Fe₃GaB (Pm3̄m) ((111)-layered antiferromagnetic order) was studied in WC (remark: doubtful: it includes the strain energy of another functional's geometry), where its ΔE relative to the FM-initialized calculation equals 54.85 meV per Fe atom.
Within DFT-PBEsol, LaBiAl₂O₆ (P4/mmm) (with the lattice vectors of LaBiFe₂O₆) is found to have a computed min. direct gap of 3.042 eV.
tin dioxide (C2) (+2% biaxial (001) strain at constant perpendicular cell length) was studied in rigid-ion Morse (force field), where its total energy per atom referenced to zero strain equals 6.639 meV per atom and its average in-plane stress (tensile positive) equals 1.653 GPa.
FeB-type YNi was studied in DFT-PBE, where its ΔHf equals -0.45 eV atom⁻¹.
W2S3Te (Pmc21) (-3.6% uniaxial strain along [100]) was studied in HSE06@PBE, where its computed min. direct gap equals 1.606 eV.
Within DFT-PBEsol, HfTi₃Nb₂N₆ (P3m1) (under 4 GPa pressure) is found to have a mean atomic volume of 9.9 Å3/atom.
ZnCdAl (P4mm) (-1% uniaxial strain along [110]) was studied in DFT (LDA), where its density of states N(E) averaged over approximately EF ± 0.2 eV equals 0.256 states/eV per atom, its average Fermi velocity equals 10.93 10⁵ m/s, its total energy per atom referenced to zero strain equals 0.468 meV per atom and its uniaxial normal stress (compression negative) equals -0.947 GPa.
LaTeF (P4/nmm) was studied in PET-MAD-S 1.6 (machine-learned potential), where its lowest zone-centre optic mode frequency (negative when imaginary) equals 62.53 1/cm.
ZrRuNiSi₂ (I4̄m2) was studied in revPBE, where its ΔHf equals -0.77 eV atom⁻¹.
Within DFT (LDA), Ga₃PAsSb (P3m1) (with the lattice vectors of Al₃PAsSb) is found to have a computed VBM–CBM gap of 0.00 eV.
rock-salt strontium telluride was studied in DFT (LDA), where its mean atomic volume equals 35.0 Å3/atom.
EuZn₂Ge₂ (P4/nmm) (sheared by +3% between the [110] and [001] axes) was studied in DFT-PBE, where its nearest-neighbor distance averaged over all atoms equals 2.673 Å, its minimum first-shell distance around Eu equals 3.299 Å and its longest Eu–neighbour distance in the first coordination sphere equals 3.491 Å.
Within DFT-PBEsol, double perovskite barium iron molybdate (Fm3̄m) is found to have a density of states N(E) averaged over approximately EF ± 0.2 eV of 0.193 states/eV per atom, a spin polarization ratio near the Fermi energy of -100 % and a maximum site-projected spin moment of 3.874 μB. In the lab, it shows an ordered moment of 4.1 μB (for Fe, give or take 0.1, at 10 K, by neutron diffraction, on a powder).
Within r2SCAN+D3(BJ), BaAl₄Si₃ (P4/mmm) (with the lattice vectors of BaMg₄Si₃) is found to have a density of states N(E) averaged over approximately EF ± 0.2 eV of 0.327 states/eV per atom.
wurtzite zinc selenide was studied in GLLB-SC, where its computed min. direct gap equals 2.397 eV. In the lab, it shows a band gap of 2.8 eV (wurtzite).
Within DFT-PBE, Zr₂N₂O (I4/mmm) (remark: doubtful) is found to have a hole effective mass (harmonic mean over directions) of 0.626 m₀.